Simulation summary

r²SCAN gives the (110) face of Fe2GeSi [P4/mmm] (3.9 Å thick film) a N(E) within ~0.2 eV of EF of 0.676 states/eV per atom, a spin polarisation of the electronic states near the Fermi level of -37.45 % and a largest single-site spin moment (m_max) of 2.675 μ_B.
HSE06 gives HgZnSSe [P2221] a unit-cell parameter a of 5.777 Å, a b lattice parameter of 5.852 Å, a lattice parameter c of 5.777 Å, a calculated density of 6.410 g/cm^3, a mean nearest-neighbour distance of 2.452 Å and a closest atom–atom distance of 2.371 Å.
r²SCAN+SOC gives a Zn substitutional on As (9-fold site) in CaPd6As4 [P-6m2] (1/12 substitution) an energy of substitution of -0.69 eV.
EAM (force field) predicts that the (110) face of PtNiAl2 [Fm-3m] (6.3 Å thick film) has a γ_surf of 1.41 J/m^2.
PBEsol gives a neutral Pd-site vacancy (site 1 of 2) in RuIrPd [P3m1] (54 atoms per supercell) a N(E) within ~0.4 eV of EF of 1.044 states/eV per atom.
r²SCAN predicts that Ta substituting for Nb in Heusler NbNi2Ga [Fm-3m] (1 in 8) has an energy of substitution of 0.00 eV.
BEEF-vdW predicts that a Ge substitutional on Pd in orthorhombic PdSi (1/16 substitution) (remark: doubtful: it includes the strain energy of another functional's geometry) has an energy of substitution of 2.88 eV.
r²SCAN predicts that Li5NBr2 [Immm] (remark: doubtful: it includes the strain energy of another functional's geometry) has a formation energy from the elements of -1.20 eV per atom.
r²SCAN gives a neutral Rb-site vacancy in Rb2TcCl6 [Fm-3m] (36 atoms per supercell) a mean radial displacement of the defect's first coordination shell (positive outward) of -0.023 Å and a maximum host-atom displacement Δr_max of 0.092 Å.
PBEsol predicts that Au substituting for Rh in TiRh3 [Pm-3m] (1 in 24) has a N(E) within ~0.4 eV of EF of 0.845 states/eV per atom.
r²SCAN predicts that the (001) face of Ba7GaBi2O2 [I4/mmm] (14.4 Å thick film) has a γ_surf of 0.33 J/m^2.
BEEF-vdW gives the (10-11) face of Ti2N [P-31m] (12.9 Å thick film) a N(E) within ~0.2 eV of EF of 0.929 states/eV per atom.
PBEsol predicts that PrTiGe [P4/nmm] has a unit-cell parameter a of 4.015 Å, a lattice parameter c of 7.767 Å, a calculated density of 6.933 g/cm^3, a mean nearest-neighbour distance of 2.791 Å and a closest atom–atom distance of 2.680 Å. In experiments on PrTiGe (P4/nmm), a = 4.136, c = 7.913 Å (powder X-ray diffraction).
PBEsol gives a neutral Pd-site vacancy in PdAu3Ag5Sn3 [P3m1] (48-atom host supercell, chemical potentials taken from the elemental phases) a formation energy of 1.09 eV.
optPBE-vdW gives the (001) face of Sr3Au2Sn2 [C2/m] (7.6 Å thick film) a N(E) within ~0.2 eV of EF of 0.962 states/eV per atom.
r²SCAN+rVV10 gives the (100) face of Sc2Mn2CSi2 [I4/mmm] (3.8 Å thick film) a workfunction of 3.66 eV.